First-principles data

We ran GGA-PBE on Pb3SSeTe [I4mm] and found that its calculated smallest direct gap is 0.391 eV.

We ran rev-vdW-DF2 on a two-dimensional (2D) nanosheet of ordered Sb2Se0.5Te2.5 [C2/m] (2-layer slab) and found that its calculated smallest direct gap is 0.385 eV.

We ran GGA-PBEsol on L12 Ni3Pt (111) [Pm-3m] (film thickness 4.2 Å) (remark: doubtful) and found that its total magnetic moment per atom is 0.65 μB per atom.

When calcium nitride hydride (10-10) [P-3m1] (film thickness 9.0 Å) is calculated with LDA (remark: doubtful: it includes the strain energy of another functional's geometry), the specific surface energy is 0.91 J/m^2.

We ran rev-vdW-DF2 on a gold atom occupying a lithium lattice site (Au_Li) in LiSb [P4/mmm] (1 of 16 replaced) (remark: doubtful) and found that its substitution energy E_sub is 1.49 eV.

When the (100) surface of MnP [Pnma] (7.7 Å film) is calculated with GGA-PBEsol, the specific surface energy is 2.93 J/m^2.

We ran GGA-PBE on Al3Co4Fe [Im-3m] and found that its total magnetic moment per atom is 0.62 μB per atom.

We ran GGA-PBEsol on a two-dimensional (2D) nanosheet of BiSbSe3 (+1.5% in-plane biaxial strain) and found that its ionisation energy is 5.76 eV.

We ran PBE+D3(BJ)+SOC on a two-dimensional (2D) nanosheet of SSeSn [P-3m1] (2-layer slab) and found that its ionisation energy is 5.94 eV.

When a lead atom occupying a lithium lattice site (Pb_Li) in lithium hydride [I4/mmm] ((001)-oriented, in-plane biaxial strain of -1%, 1 of 27 sites doped) is calculated with MS2 (remark: doubtful), the net μ_spin per cell is 0.219 Bohr magnetons and the maximum atom-resolved spin moment is 0.030 Bohr magnetons.

We ran RPBE on neutral silicon on the carbon site (Si_C) in wurtzite silicon carbide (biaxial ε∥ = -0.75% on (0001), 36 atoms/cell) and found that its calculated maximum bandgap in the neighbourhood of the Fermi energy is 1.504 eV and its calculated energy of the lowest unoccupied state relative to the highest occupied state is 1.504 eV. In the lab, undoped SiC (2H, P63mc) shows a band gap of 3.2 eV.

When ordered Si0.125Ge0.875 [P-43m] is calculated with GFN1-xTB (tight binding), the shear sound speed (polycrystalline) is 2.735 km s⁻¹ and the Debye temperature derived from elastic moduli is 314.6 K.

We ran GGA-PBE on BiBrCdS2 (100) [C2/m] (film thickness 13.2 Å) and found that its ionisation energy is 5.09 eV.

We ran LDA on Al4CuRu (100) [I422] (film thickness 8.9 Å) and found that its electron work function is 4.29 eV.

When the (11-20) surface plane of nickeline (nickel arsenide) [P63/mmc] (film thickness 3.6 Å) is calculated with LDA, the calculated band gap Eg is 0.00 eV. Experiment gives bulk NiAs (niccolite, P63/mmc) a band gap of 0 eV (metallic, no gap).

We ran LDA on ordered Cd0.2Zn0.8Se (100) [I-4m2] (film thickness 4.1 Å) and found that its E_vac − E_CBM is 3.69 eV.

We ran GGA-PBEsol on a lead atom occupying an indium lattice site (Pb_In) in ordered Sc0.6In0.4N [C2/m] (1 of 6 replaced) (remark: doubtful: it includes the strain energy of another functional's geometry) and found that its substitution energy E_sub is 2.35 eV.

When AuCuSn2 [Pnnm] is calculated with PET-OMat-S (machine-learned potential), the Hill-averaged shear modulus GH is 34.41 GPa and the E_VRH is 89.55 GPa.

We ran r2SCAN+rVV10 on graphite (carbon) [P63/mmc] (with +3% equibiaxial strain applied parallel to (0001)) and found that its calculated energy of the lowest unoccupied state relative to the highest occupied state is 0.000 eV.

We ran SevenNet-l3i5 (machine-learned potential) on B-tantalum(V) oxide (001) (film thickness 13.4 Å) and found that its specific surface energy is 1.37 J/m^2.

We ran PBE+D3 on thortveitite-type cadmium pyroarsenate (110) [C2/m] (film thickness 5.6 Å) and found that its E_vac − E_CBM is 5.56 eV.

We ran LDA on chromium silicon telluride [R-3] and found that its maximum atom-resolved spin moment is 2.842 Bohr magnetons. Experiment gives it an ordered moment of 2.86 μB (layered rhombohedral, single crystal, for Cr, 2 K, dc magnetization).

We ran LDA on BiCuOSe (100) [P4/nmm] (film thickness 3.9 Å) and found that its E_vac − E_CBM is 3.77 eV.

We ran LDA on cadmium metal (101) [I4/mmm] (film thickness 13.9 Å) and found that its electron work function is 4.54 eV. Experimentally, Cd (P63/mmc) has a work function of 4.04 eV (mean of literature values).